Calculated properties

Compound, Symmetry, Case, Theory, Remark, Result, experiment
trigonal Ti₂VSiC₄, No. 156, -, LDA, -, density of states within about 0.2 eV of the Fermi level 0.373 states/eV per atom, -
rhombohedral lutetium rhodium hydride LuRhH₆, No. 166, same cell size and shape as LaRhH₆, PBEsol, doubtful, lowest optical phonon at the zone centre (negative if imaginary) -202.7 cm⁻¹, -
hexagonal molybdenum niobium nitride MoNb₄N₅, No. 187, -, PBEsol, -, phonon-limited resistivity at 300 K 43.5 μΩ cm, -
cubic Li₃PO₄, No. 215, -, HSE06, -, energy of formation -2.40 eV/atom, "Li3PO4 (phase not stated): formation enthalpy -2095.8 kJ/mol, or -2.7152 eV/atom (298.15 K)"
HfTi4Se10, P-3m1, on the lattice of HfZr4Se10, HSE06, -, calculated smallest direct gap 0.786 eV, -
VAu7, Fm-3m, -, vdW-DF-cx, -, calculated band gap 0.00 eV, -
rhombohedral HgCd₆S₆Se, No. 160, -, HSE06, -, lowest optical phonon at the zone centre (negative if imaginary) 20.32 cm⁻¹, -
2-MnP₄, -, -, BLYP+U, -, volume 16.3 Å³/atom, volume 14.61 Å³/atom (diffraction)
triclinic N, No. 2, -, r2SCAN+D3(BJ), doubtful, volume 21.1 Å³/atom, -
rhombohedral calcium cadmium oxide CaCdO₂, No. 166, -, SevenNet-l3i5 (machine-learned potential), -, volume 13.9 Å³/atom, -
Ti2ReB2, P4/mbm, -, HSE06, -, volume 11.0 Å³/atom, volume 11.09 Å³/atom (diffraction)
Be2Zn2TeSe3, Pm, -2% biaxial strain in the (100) plane, PBEsol, -, volume 20.1 Å³/atom, -
Cd3Zn2Te5, R3m, -1.5% uniaxial strain along [11-20], PBEsol, -, volume 31.4 Å³/atom, -
triclinic Sn₂K₂Se₅O, No. 1, -, PBEsol, doubtful: it relaxed to a cell whose proportions differ from the given one's by over 8%, energy of formation -0.73 eV/atom, -
monoclinic palladium lead sulfide PdPbS₄, No. 12, same cell size and shape as PdSnS₄, rVV10, -, lowest optical phonon at the zone centre (negative if imaginary) 78.14 cm⁻¹, -
ZrPtGa, P63/mmc, -, r²SCAN, -, volume 17.1 Å³/atom, -
CsRb2MgI5, Immm, -, r²SCAN, -, energy of formation -1.69 eV/atom, -
LiH, R3m, -, M06-2X, -, calculated band gap 6.58 eV, -
monoclinic hafnium zirconium sulfide HfZr₂S₆, No. 12, -, SCAN+rVV10, -, energy of formation -1.79 eV/atom, -
rhombohedral scandium selenide Sc₂Se₃, No. 167, -, PET-OMAD-S (machine-learned potential), -, elastic constant C44 39.42 GPa; Poisson's ratio (Hill average) 0.303; longitudinal speed of sound in a polycrystal 4.829 km/s; transverse speed of sound in a polycrystal 2.567 km/s; elastic Debye temperature 297.9 K, -
monoclinic calcium aluminum gallium oxide Ca₄Al₃GaO₁₀, No. 12, -, SevenNet-l3i5 (machine-learned potential), -, bulk modulus 122 GPa, -
cubic SnGe₃Te₄, No. 221, -, revPBE0, -, volume 28.2 Å³/atom, -
trigonal Al₃NAs₂, No. 156, -, r²SCAN, -, density 3.689 g/cm³; mean distance to the nearest neighbour 2.185 Å; lattice constant a 3.721 Å; lattice constant c 18.38 Å; mean distance from the Al site to its first shell of neighbours 2.282 Å, -
MgSc2GeO6, P-3m1, -, r²SCAN, -, lattice constant a 3.210 Å; lattice constant c 13.34 Å; density 3.944 g/cm³; mean distance to the nearest neighbour 1.970 Å; shortest distance from O to its first shell of neighbours 1.887 Å; longest distance from O to its first shell of neighbours 2.031 Å, -
tetragonal hafnium nitride Hf₄N₃, No. 139, same cell size and shape as Nb₄N₃, r²SCAN, -, phonon-limited resistivity at 300 K 35.5 μΩ cm, -
KBeSb, P-6m2, -, PBEsol, -, energy of formation -0.21 eV/atom, -
tetragonal magnesium scandium germanide MgScGe₂, No. 123, -, HSE06, -, calculated band gap 0.00 eV, -
tetragonal hafnium zirconium lithium nitride Hf₂ZrLiN, No. 123, -, PBEsol, without LO-TO splitting, top optical phonon 585 cm-1, -
monoclinic In₃BSbPAs₂, No. 8, -, r²SCAN, -, lowest optical phonon at the zone centre (negative if imaginary) 30.94 cm⁻¹, -
tetragonal V-Pd-Au compound VPd₂Au, No. 123, -, LDA, -, density of states within about 0.2 eV of the Fermi level 0.870 states/eV per atom; mean Fermi velocity 4.182 10⁵ m/s, -
rhombohedral Ba-Ag-Cu-Al compound Ba₂AgCuAl₆, No. 166, -, OFR2, doubtful: it includes the strain energy of another functional's geometry, energy of formation -0.17 eV/atom, -
rhombohedral W-Pd compound WPd₄, No. 166, -, r²SCAN, -, density of states within about 0.2 eV of the Fermi level 1.154 states/eV per atom, -